* YFeSi [P4/nmm]: GGA-PBE (remark: doubtful: it includes the strain energy of another functional's geometry) formation energy from the elements -0.6 eV per atom
* Cu2CoSnS4 [I-42m]: r²SCAN electronic density of states near the Fermi level (within about 0.2 eV) 0.069 states/eV per atom, spin polarization ratio near the Fermi energy -15.19 %, largest local magnetic moment (spin contribution) 2.223 μ_B
* Co3O4 [Fd-3m]: GGA-PBEsol density 6.292 g cm⁻³, mean nearest-neighbor separation 1.899 Å, lattice parameter along the a axis 7.981 Å, mean radius of the first coordination shell around the cobalt site 1.901 Å; vs lab value: density = 6.07 g/cm³ (cubic, 298 K), a = 8.07 Å (spinel)
* BaVSe₃ [P6₃/mmc], AFM stacking of FM (0001) layers: WC (remark: doubtful: it includes the strain energy of another functional's geometry) energy difference E − EFM (reference initialized as FM) 50.12 meV per V atom
* ordered In₀.₅Al₀.₅Sb [P3m1], +1% isotropic strain within the (0001) plane: HSE calculated lowest direct bandgap 0.961 eV
* InFeO₃ [R32]: GGA-PBE magnetic moment 0.0 μ_B/atom
* CoCl2 [P-3m1], on the lattice of CoBr2: r2SCAN+rVV10 largest local magnetic moment (spin contribution) 2.633 μ_B; vs lab value: unstrained CoCl2 (rhombohedral, R-3m): ordered moment = 3.1 μB (for Co, neutron diffraction)
* Hf4PtS8TeSe, sheet, +2.25% biaxial strain in its plane: GGA-PBE energy relative to the unstrained structure 9.199 meV/atom, avg. in-plane σ2D (tension > 0) 1.640 N/m
* Li₂BiSbO₆ [R3], +1.6% isotropic strain within the (0001) plane: GGA-PBEsol electron effective mass 0.43 mₑ
* W₂Mo₂Ru₃Rh [Pm]: PET-OMat-S (machine-learned potential) (remark: without LO-TO splitting) highest-frequency Γ mode without LO–TO splitting 225 cm^-1
* In₂AlSb₃ [Imm2], with the lattice vectors of Ga₂AlSb₃: GGA-PBEsol calculated lowest direct bandgap 1.016 eV
* GeIn₂Sb₂Te₇ [P3m1]: rVV10 atomic volume 32 Å3/atom
* Li₄SrSe₂F₂ [P4/mmm]: PET-MAD-S 1.6+D3(BJ) (machine-learned potential) formation energy from the elements -2.1 eV per atom
* YFeO3 [P63/mmc], spins ferromagnetic: r²SCAN lattice parameter along the a axis 3.545 Å, cell length c 11.62 Å, density 5.062 g cm⁻³, mean nearest-neighbor separation 2.014 Å; vs lab value: YFeO3 (P63/mmc): a = 3.51, c = 11.759 Å (Rietveld refinement of powder diffraction); YFeO3 (perovskite, Pnma): density = 5.667 g/cm³ (from unit-cell volume)
* Mo₆CaS₈ [R3̄]: GFN1-xTB (tight binding) electronic density of states near the Fermi level (within about 0.4 eV) 0.559 states/eV per atom
* AgCu₃O₂ [R3̄m], external pressure of 8 GPa: vdW-DF-cx atomic volume 13 Å3/atom
* Ti₇NbC₄ [R3m]: GGA-PBE formation energy from the elements -0.7 eV per atom
* Ga3PAsSb [Imm2], +1.2% uniaxial strain along [001]: HSE06@PBE calculated lowest direct bandgap 0.953 eV
* CuInSn₂O₆ [Amm2]: r²SCAN magnetic moment 0.0 μ_B/atom
* InBNP [P3m1]: HSEsol calculated lowest direct bandgap 0.652 eV
* WVO₄ [Pmn2₁]: rSCAN (remark: doubtful: it includes the strain energy of another functional's geometry) formation energy from the elements -2.4 eV per atom
* WC-type niobium mononitride [P6̄m2], -2.4% isotropic strain within the (101̄0) plane: GGA-PBEsol calculated band gap 0.0 eV; vs lab value: unstrained NbN (Fm-3m): band gap = 0 eV (a metal, no gap)
* wurtzite CdS [P63mc], -1.6% biaxial strain in the (0001) plane: PET-MAD-S 1.6+D3(BJ) (machine-learned potential) atomic volume 25 Å3/atom; vs lab value: unstrained CdS (P63mc): volume = 25.12 Å³/atom (diffraction)
* HgZn₂SeTe₂ [P3m1], external pressure of 2 GPa: Stillinger-Weber (force field) (remark: without LO-TO splitting) highest-frequency Γ mode without LO–TO splitting 313 cm^-1